Calculated properties

YSc3GaN5 (R3m) | PET-MAD-S 1.6 (machine-learned potential) | second-order elastic constant C44 108.1 GPa
rhombohedral aluminum carbide, +3.6% biaxial strain in the (11-20) plane | r²SCAN (remark: doubtful) | average electron effective mass 0.33 mₑ
CaSnBi2 (P4/mmm) | LDA (remark: doubtful) | mean Fermi speed 7.665 10⁵ m/s
B2 ruthenium aluminide, +3% biaxial strain in the (001) plane | GGA-PBE | cell volume per atom 14.0 Å3/atom; vs measured: unstrained RuAl (Pm-3m): volume = 13.39 Å³/atom (diffraction)
cubic cesium antimonide, -2% uniaxial strain along [110] | PET-OMat-S (machine-learned potential) | strain energy -0.047 meV per atom | uniaxial normal stress (compression negative) -0.066 GPa
Ti2MnRu (P4/mmm) | SevenNet-l3i5 (machine-learned potential) | cell volume per atom 14.2 Å3/atom
ordered Sn0.5Ge0.5 (R-3m), -1.5% biaxial strain in the (0001) plane | GGA-PBEsol | a-axis lattice constant 4.258 Å | length of lattice vector c 21.35 Å | ρ_calc 5.686 g cm⁻³ | average nearest-neighbor distance 2.539 Å | smallest first-neighbour distance of germanium 2.455 Å | first-shell Ge bond distance (max.) 2.624 Å
BaSeO3 (barium selenite) (P21/m), on the lattice of SrSeO3 | GGA-PBEsol | bulk elastic modulus 90 GPa
TaAsCl, atomically thin sheet, +3.2% uniaxial strain along a shortest lattice vector, other dimensions held | PET-MAD-S 1.6 (machine-learned potential) (remark: without LO-TO splitting) | highest optical phonon frequency at Γ 290 cm⁻¹
La2NBr3 (Ibam), at 3 GPa | WC | theoretical minimum direct band gap 2.921 eV
hcp cadmium | r²SCAN | cell volume per atom 21.9 Å3/atom; vs measured: volume = 21.59 Å³/atom (diffraction)
Ga2SbBr (R-3m) | GGA-PBE (remark: without LO-TO splitting) | highest optical phonon frequency at Γ 139 cm⁻¹